According to GGA-PBE, TaNbV2O10 (#6) (+2% axial strain in the [010] direction) has a maximum first-shell Ta–neighbour separation r_max of 2.213 Å and an avg. transverse strain ε_T of -0.607 %.

At the revTPSS level, HfGeO4 (P-421m) shows a m_e* of 0.38 m₀.

According to GGA-PBEsol, HfCoSi2 (#47) (fixed HfTiSi2 cell) has an electronic density of states near the Fermi level (within about 0.2 eV) of 0.701 states/eV per atom, an average electron speed at the Fermi level of 3.744 10⁵ m/s and a highest spin magnetic moment among all atomic sites of 0.000 Bohr magnetons.

At the MACE-MPA-0+D3(BJ) (machine-learned potential) level, Sr2ScNbO6 (#25) shows a volume per atom of 13.6 Å^3/atom.

At the PBE+D3(BJ) level, In3GaSe4 (#156) (-1% axial strain in the [11-20] direction) shows a volume per atom of 27.9 Å^3/atom.

According to AM05, K2Ba3Sr3 (R3m) has a volume per atom of 55.7 Å^3/atom.

According to GGA-PBE, La2RuAlO6 (I4/m) (+2.4% uniaxial strain along [001], other dimensions held) has a mean distance to the closest neighbouring atom of 2.057 Å, a min. La–1NN distance of 2.521 Å and a maximum first-shell La–neighbour separation r_max of 2.745 Å.

As measured, CaO (Fm-3m) at ambient pressure has a band gap of 7.0 eV. At the HSE06@PBE level, rock salt calcium oxide (at 12 gigapascals) shows a calculated energy gap of 5.60 eV.

According to PET-OMat-S (machine-learned potential), TiVMnCo (#99) has a G_Hill of 78.30 GPa, a VRH-averaged elastic modulus E of 205.9 GPa, an elastic stiffness constant C11 of 316.6 GPa, an elastic stiffness constant C12 of 122.5 GPa, an elastic stiffness constant C13 of 124.7 GPa and an elastic stiffness constant C33 of 291.5 GPa.

According to PBE0@PBE, PdPtSe4O10 (#2) (+2.4% axial strain in the [001] direction) has a calculated energy gap of 3.10 eV.

At the HSE06@PBE level, W2MoO9 (Cmmm) (+1.5% uniaxial strain along [001]) shows a calculated direct band gap of 2.630 eV.

At the GGA-PBE level, Cu2Al2Se3Te (C2) (+0.8% uniaxial strain along [100]) shows a unit-cell edge length a of 12.81 Å, a b-axis length of 5.740 Å, a c of 5.762 Å, a density ρ of 4.774 g cm⁻³, a mean distance to the closest neighbouring atom of 2.462 Å and a min. Al–1NN distance of 2.440 Å.

At the GGA-PBE level, ZrTiN2 (#123) (+1.5% axial strain in the [001] direction) shows a unit-cell edge length a of 3.143 Å, a c of 4.505 Å, a density ρ of 6.236 g cm⁻³, a mean distance to the closest neighbouring atom of 2.222 Å, a min. Ti–1NN distance of 2.222 Å and a maximum first-shell Ti–neighbour separation r_max of 2.252 Å.

At the HSE06+SOC level, ScInN2 (#166) (+1% isotropic strain within the (11-20) plane) shows a calculated energy gap of 2.99 eV.

According to PET-OMat-S (machine-learned potential), Mn3CuF8 (#111) (remark: without LO-TO splitting) has a highest phonon wavenumber at q = 0 (without LO–TO splitting) of 406 cm-1.

At the GGA-PBE level, ScBiAl2O6 (#146) shows an orientationally averaged effective hole mass (harmonic average) of 1.657 m₀.